At the vdW-DF3-opt2 level, C2H9N11O8 in C2/c, No. 15 shows a mean atomic volume of 9 Å^3/atom. Measurements on C2H9N11O8 (C2/c) find a volume of 9.28 Å³/atom (150 K, diffraction).
According to GFN1-xTB (tight binding), AlGaIn2P4 in R3m, No. 160 (+1.6% biaxial strain parallel to (0001)) has a mean atomic volume of 24 Å^3/atom.
According to SevenNet-l3i5 (machine-learned potential), CdSnAs2 in Pmm2 has a mean atomic volume of 30 Å^3/atom.
At the DFT (LDA) level, iron (Fe) in Fm-3m, No. 225 shows a mean atomic volume of 10 Å^3/atom. Measurements on it find a volume of 11.58 Å³/atom (diffraction).
According to DFT (LDA), La5CoSn in P4/mmm (-1.2% biaxial strain in the (001) plane) has a mean atomic volume of 27 Å^3/atom.
At the TPSS level, In6O12W in R-3, No. 148 (+2.4% [0001] uniaxial strain) shows a mean atomic volume of 13 Å^3/atom. In experiments on unstrained In6O12W (R-3), the volume is 12.19 Å³/atom (diffraction).
At the DFT (LDA) level, V3NbFe2 in P4/mmm shows a mean atomic volume of 12 Å^3/atom.
According to DFT (r2SCAN), Nb2AlW12 in I4/m has a mean atomic volume of 16 Å^3/atom.
At the PET-OMat-S (machine-learned potential) level, BiLaTe in P4/nmm, No. 129 shows a mean atomic volume of 33 Å^3/atom.
According to GFN1-xTB (tight binding), ordered Ti0.75Hf0.25C in Cmmm, No. 65 has a mean atomic volume of 10 Å^3/atom.
According to DFT (PBEsol), NbRu3TiW in P4mm, No. 99 has a mean atomic volume of 15 Å^3/atom.
According to DFT (r2SCAN), CsNbO4Rb2 in I-4, No. 82 has a mean atomic volume of 25 Å^3/atom.
According to DFT (r2SCAN), CrIr6Ta in P4/mmm, No. 123 has a mean atomic volume of 14 Å^3/atom.
At the r2SCAN0 level, Sr4Bi2S in I4/mmm shows a mean atomic volume of 38 Å^3/atom.
According to MACE-MPA-0+D3(BJ) (machine-learned potential), AgBiSeTe in R-3m, No. 166 has a mean atomic volume of 28 Å^3/atom.
According to hybrid DFT (HSE06), La5Se4Ti in I4/m, No. 87 has a mean atomic volume of 30 Å^3/atom.
At the DFT (PBEsol) level, Be8Ta3Ti in Fmmm, No. 69 shows a mean atomic volume of 11 Å^3/atom.
At the rVV10 level, antimony pentachloride (SbCl5) in P2_1/c, No. 14 (under 2 GPa pressure) shows a mean atomic volume of 24 Å^3/atom. In experiments on SbCl5 (P21/c) at ambient pressure, the volume is 27.27 Å³/atom (diffraction).
According to DFT (PBEsol), Ga4GeSb2Se in I-42m, No. 121 has a mean atomic volume of 26 Å^3/atom.
According to DFT (PBEsol), Fr4CaP2 in R-3m has a mean atomic volume of 50 Å^3/atom.
At the DFT (PBEsol) level, GeSc2Se4 in P1, No. 1 (ordered, space group P1, 50% unlike pairs) shows a mean atomic volume of 23 Å^3/atom.
At the PET-OMAD-S (machine-learned potential) level, Cs4HgP2 in R-3m shows a mean atomic volume of 43 Å^3/atom.
According to r2SCAN+D3(BJ)-ATM, C6H3F3 in C2/c, No. 15 has a mean atomic volume of 11 Å^3/atom. In experiments on C6H3F3 (C2/c), the volume is 11.65 Å³/atom (233 K, diffraction).
At the MACE-MPA-0 (machine-learned potential) level, In2N5Sc2Y in R3m, No. 160 (+1.5% [0001] uniaxial strain) shows a mean atomic volume of 13 Å^3/atom.